DFT results

| Formula | Space group | Case | experiment | Theory | Remark | Result |
|---|---|---|---|---|---|---|
| In2GaAl2As5 | I-4m2, tetragonal | - | - | evGW@r²SCAN | - | theoretical band gap 1.6 eV |
| RbLiZnS2 | C2/c, monoclinic | (100)-plane biaxial strain: +3% | - | HISS | - | theoretical band gap 4.1 eV |
| ScRhAu2 | P4/mmm | +1.5% uniaxial strain along [110] | - | PET-MAD-S 1.6 (machine-learned potential) | - | energy relative to the unstrained cell 0.986 meV/atom; uniaxial stress, positive in tension 1.262 GPa |
| Zr2Zn2GaAl | P-6m2, hexagonal | - | - | DFT (PBEsol) | without LO-TO splitting | highest zone-center phonon 356 cm⁻¹ |
| D019 MoIr3 | - | - | volume = 14.29 Å³/atom (diffraction) | BEEF-vdW | - | volume 15 Å³ per atom |
| CuZnGaSe3 | Cm, monoclinic | - | - | DFT (r2SCAN) | - | volume 22 Å³ per atom |
| BiTeF | P63mc, hexagonal | (0001)-plane biaxial strain: +2% | - | hybrid DFT (HSE06) | - | theoretical smallest direct gap 1.913 eV; energy relative to the unstrained cell 5.496 meV/atom; mean in-plane stress, positive in tension 1.492 GPa |
| Cu2InGaS4 | I-4 | on the lattice of Cu2InGaSe4 | - | hybrid DFT (HSE06) | - | theoretical smallest direct gap 2.692 eV |
| Li3Cu | Fm-3m, cubic | - | - | hybrid DFT (HSE06) | - | theoretical band gap 0.0 eV |
| Hf2GeN | P63/mmc, hexagonal | (0001)-plane biaxial strain: -2.4% | - | rev-vdW-DF2 | - | volume 15 Å³ per atom |
| ScHfZr2 | Cmmm, orthorhombic | - | - | WC | - | density of states within about 0.2 eV of the Fermi level 1.426 states/eV per atom; mean Fermi velocity 3.614 10⁵ m/s |
| Pb3Sn3S2Se4 | P-3m1, trigonal | +2.25% [1-100] uniaxial strain, lateral dimensions fixed | - | DFT (r2SCAN) | - | lowest optical phonon at the zone centre (negative if imaginary) -64.56 cm⁻¹ |
| InGaN2 | R3m, rhombohedral | - | - | GFN1-xTB (tight binding) | without LO-TO splitting | highest zone-center phonon 491 cm⁻¹ |
| hexagonal perovskite Ba5Ta4O15 | - | - | - | hybrid DFT (HSE06) | - | theoretical smallest direct gap 4.554 eV |
| Ba2Ti3MnAs4O2 | Fmmm, orthorhombic | - | - | DFT (r2SCAN) | doubtful | bulk modulus 76 GPa |
| ScLa2Y | P4/mmm, tetragonal | - | - | PET-OMAD-S (machine-learned potential) | doubtful: it relaxed to a cell whose proportions differ from the given one's by over 8% | bulk modulus 33 GPa |
| GaAlO3 | R-3, rhombohedral | - | - | PET-OMat-S (machine-learned potential) | - | volume 9 Å³ per atom |
| SrPbAlTaO6 | F-43m | - | - | DFT (LDA) | - | theoretical band gap 3.4 eV |
| Hf2ZrN | Cmmm, orthorhombic | - | - | DFT (PBEsol) | - | transverse speed of sound in a polycrystal 2.546 km/s; elastic Debye temperature 327.5 K |
| Ta3As | Pm-3n, cubic | - | - | hybrid DFT (HSE06) | without LO-TO splitting | highest zone-center phonon 239 cm⁻¹ |
| Pt2CuAl3 | P-3m1, trigonal | - | - | DFT (PBEsol) | - | bulk modulus 176 GPa |
| Nb2CdCl6 | C2/m, monoclinic | - | - | rVV10 | - | volume 22 Å³ per atom |
| CuZr2 | C2/m, monoclinic | under an applied pressure of 5 GPa | CuZr2 (I4/mmm) at ambient pressure: band gap = 0 eV (a metal, no gap) | hybrid DFT (HSE06) | - | theoretical band gap 0.0 eV |
| Sr2Li2HfSe5 | C2/m, monoclinic | - | - | PET-MAD-S 1.6 (machine-learned potential) | - | shear modulus (Hill average) 23.29 GPa; Young's modulus (Hill average) 58.83 GPa; Poisson's ratio (Hill average) 0.263; longitudinal speed of sound in a polycrystal 3.747 km/s; transverse speed of sound in a polycrystal 2.124 km/s; elastic Debye temperature 242.0 K |
| MgCdSe2 | Pmc21, orthorhombic | - | - | PET-OMAD-S+D3(BJ) (machine-learned potential) | - | formation energy -0.8 eV per atom |
| MgAgAl4 | C2/m | +1.6% biaxial strain in the (001) plane | - | DFT (r2SCAN) | without LO-TO splitting | highest zone-center phonon 319 cm⁻¹ |
| Ag2In | Cmcm, orthorhombic | (001)-plane biaxial strain: -1.5% | - | DFT (PBEsol) | doubtful: the k-mesh, or the interpolation on it, may be too coarse | lowest optical phonon at the zone centre (negative if imaginary) 61.42 cm⁻¹ |
| LiIrS2 | R-3m, rhombohedral | - | - | r²SCAN+D3(BJ) | - | formation energy -0.9 eV per atom |
| TiGeO4 | Pmc21, orthorhombic | - | - | hybrid DFT (HSE06) | - | theoretical smallest direct gap 4.742 eV |
| NbRhCo4 | F-43m | - | - | DFT (PBEsol) | - | density of states within about 0.2 eV of the Fermi level 1.582 states/eV per atom; spin polarisation near the Fermi level -62.90 %; shear modulus (Hill average) 98.34 GPa; Young's modulus (Hill average) 259.8 GPa; elastic constant C11 368.0 GPa; elastic constant C12 179.1 GPa |
| CuIn2AsSe2 | I-4m2, tetragonal | - | - | hybrid DFT (HSE06) | - | formation energy -0.5 eV per atom |
| BeHg2ZnTe4 | R3m, rhombohedral | - | - | PET-OMat-S (machine-learned potential) | without LO-TO splitting | highest zone-center phonon 452 cm⁻¹ |